* pyrite-type SiN2, (001) slab, 8.9 Å thick: HSEsol fraction of incident light absorbed by the unsupported film at 589 nm 0.000 %, fraction of incident light absorbed by the unsupported film at 193 nm 3.107 %
* Cd4Sn5GeO16 (P-1), neutral O vacancy (site 2 of 8), 52-atom cell, from the pure elements: HSE formation energy E_f 3.61 eV
* GaB3N2P2 (Cm), neutral antisite gallium on the phosphorus sublattice (Ga_{P}) (next to 3 B), 32-site supercell: r2SCAN+SOC electronic density of states near the Fermi level (within about 0.4 eV) 0.054 states/eV per atom
* ZrMn2P2 (zirconium manganese phosphide) (I4/mmm): GGA-PBEsol E_form -0.95 eV atom⁻¹
* distrontium cuprate (Immm): GGA-PBEsol volume 14.3 A^3/atom [measured: volume = 14.54 Å³/atom (diffraction)]
* GeBi4Te7 (P-3m1), substitutional antimony impurity at the bismuth site (Sb_{Bi}) (site 2 of 2), 1-in-12 replacement: OFR2 (remark: doubtful: it includes the strain energy of another functional's geometry) energy of substitution 0.31 eV
* MgSc3N (magnesium scandium nitride) (P1), substitutional oxygen impurity at the nitrogen site (O_{N}) (site 2 of 2), 1-in-6 replacement: HSE energy of substitution -2.01 eV
* Ti2FePt intermetallic (P4/mmm): HSE electronic density of states near the Fermi level (within about 0.4 eV) 0.542 states/eV per atom